Simulation summary

Within optB86b-vdW, LuAu2 in I4/mmm is found to have an enthalpy of formation of -0.89 eV atom⁻¹.
Within revPBE, CuLa3O2S3 in Pnma, #62 is found to have an enthalpy of formation of -2.31 eV atom⁻¹.
Within HSEsol, Au3Tm in Pmmn, #59 is found to have an enthalpy of formation of -0.76 eV atom⁻¹.
Within optB86b-vdW, NdPt2 in Fd-3m is found to have an enthalpy of formation of -1.07 eV atom⁻¹. Experiment gives it a formation enthalpy of -293.8 kJ/mol (powder, direct synthesis calorimetry).
AlTi2N in P63/mmc, #194 was studied in revPBE+D3, where its enthalpy of formation equals -1.22 eV atom⁻¹.
Within MACE-MPA-0 (a learned potential that was trained on PBE), at its own relaxed structure and not DFT's, SnIrZr in P-62c, #190 is found to have an enthalpy of formation of -0.75 eV atom⁻¹.
Ba2ZnV2O8 in P21/c was studied in r²SCAN, where its enthalpy of formation equals -2.85 eV atom⁻¹.
Within r2SCAN+D3, MnI2 in P-3m1, #164 (remark: D3 may have made this false) is found to have an enthalpy of formation of -0.84 eV atom⁻¹. In the lab, it shows a formation enthalpy of -59.3 kcal/mol (298 K).